* L1₁-ordered PtCu: PBE mean Fermi velocity 7.608 10⁵ m/s
* bcc Sb: PET-MAD-S 1.6 (machine-learned potential) volume 26.8 Å³/atom; vs observed: Sb (R-3m): volume 30.14 Å³/atom (diffraction)
* Ga4Al3As7 (R3m), R3m atomic arrangement with 43% mixed pairs: PBEsol energy relative to the R3m order with 14% unlike pairs 1.766 meV/atom
* Ga2SeS (P63mc): PBE+D3(BJ) mean electron effective mass 0.16 m_e
* TaNbAl6 (C2/m), at 4 GPa: PBEsol density of states within about 0.2 eV of the Fermi level 0.130 states/eV per atom
* La3FeAl2O9 (P-3m1), +3.6% shear deformation between [1-100] and [11-20]: PBE (remark: doubtful) net magnetic moment 0.33 μB/atom
* Hg5S3Se2 (R3m): MACE-MPA-0 (machine-learned potential) bulk modulus 44 GPa
* ZrSb2 (Fddd): r2SCAN density of states within about 0.2 eV of the Fermi level 0.615 states/eV per atom
* CdZnO2 (Cm): PBE (remark: doubtful: the gap is so narrow that the bands may be crossed or inverted) calculated band gap 0.08 eV
* GaAl3N4 (Pm), +0.75% biaxial strain in the (001) plane: HSE06@PBE calculated smallest direct gap 4.824 eV; vs observed: Al0.75Ga0.25N (alloy, wurtzite, P63mc): band gap 5.25 eV (film, 300 K, deep-UV photoluminescence)
* LaNdO3 (P3m1), +1% equibiaxial strain in (0001): PBE strain normal to the (0001) plane -1.138 %
* SnMoS4 (P-6m2), +1.2% biaxial strain in the (0001) plane: vdW-DF-C09 energy relative to the unstrained cell 3.892 meV/atom, mean in-plane stress, positive in tension 2.595 GPa